compound, space group, system, method, remark, average volume per atom [Å3/atom], measured
GaAlNP, P3m1, -, HSE, -, 15.2, -
TaW3, P2/m, -, optB88-vdW, -, 16.5, -
tetragonal AgGaS2, -, -, GGA-PBEsol, -, 21.0, volume 21.30 Å³/atom (diffraction)
Mg3In2O6, R3m, -, PET-MAD-S 1.6 (machine-learned potential), -, 12.8, -
Cs2ZrCl6, P-3m1, under uniaxial strain of +1.5% in the [1-100] direction, r2SCAN+D3(BJ)+SOC, -, 30.6, unstrained Cs2ZrCl6 (Fm-3m): volume 31.50 Å³/atom (diffraction)
MgCu2SiS4, I-42m, -, r2SCAN+D3(BJ), -, 18.3, "MgCu2SiS4 (Pmn21): volume 18.83 Å³/atom (293 K, diffraction)"
MnGeN2, P6_3/mmc, -, r²SCAN, -, 10.7, -
ordered BeSe0.25Te0.75, P-4m2, at 4 GPa, LDA, -, 19.1, -
Zr2GaC, R3m, -, PET-MAD-S 1.6 (machine-learned potential), -, 17.0, -
ordered CsSr0.5Ca0.5Br3, Fm-3m, -, r2SCAN+rVV10, -, 38.6, -
CdZnTe2, Pmm2, +2% biaxial strain in the (001) plane, bond-order (force field), -, 31.1, -
C15 TiCr2, -, under uniaxial strain of +1% in the [111] direction, GGA-PBEsol, -, 13.0, unstrained TiCr2 (P63/mmc): volume 14.05 Å³/atom (diffraction)
BaPbTi2O6, P4mm, -, HSE, -, 12.9, -
CdZr3N, Pmmm, -, GGA-PBEsol, -, 18.1, -
Cs2TiF4Cl2, C2/m, +1.6% biaxial strain in the (001) plane, GGA-PBEsol, -, 26.9, -
Al2GaSb3, R3, -, MACE-MPA-0 (machine-learned potential), -, 29.9, -
NiAs-type BaO, -, -1% (10-10) biaxial strain, rigid-ion Morse (force field), -, 20.7, -
MnPt, Pmma, -, PET-OMat-S (machine-learned potential), doubtful: it relaxed to a cell whose proportions differ from the given one's by over 8%, 15.2, MnPt (P4/mmm): volume 14.66 Å³/atom (diffraction)
BiGaF6, R-3, -, optB88-vdW, -, 14.4, -
CaRhN, P4_2/mmc, -, HSE, -, 16.3, -
SrMg5, P6/mmm, -, HISS, -, 28.2, -
KNaRbIrH6, F-43m, -, PET-OMat-S+D3(BJ) (machine-learned potential), -, 14.2, -
Ti2RuCu, P4/mmm, -, SevenNet-0 (machine-learned potential), -, 14.7, -
GaAl2N2P, P3m1, under uniaxial strain of -1.5% in the [11-20] direction, SevenNet-l3i5 (machine-learned potential), -, 13.6, -
1T-PtTe2, -, -, LDA, -, 23.8, volume 24.43 Å³/atom (diffraction)
NaCeS2, R-3m, -, PET-OMat-S (machine-learned potential), -, 25.0, -
Ca6AgAuSn4, I4/mmm, -, GGA-PBEsol, -, 25.8, -
Mg2YAg3, P4/mmm, -, r2SCAN+SOC, -, 19.9, -
K2CdSnS4, I-42m, +1.5% (110) biaxial strain, LDA, -, 24.0, -
ScCuSSe, C2/m, -, HISS, -, 19.9, -
Y2Ga2AlN5, R3m, -, LC-ωPBE, -, 13.5, -
Li2TlBiBr6, R-3, -, PET-OMat-S (machine-learned potential), -, 34.8, -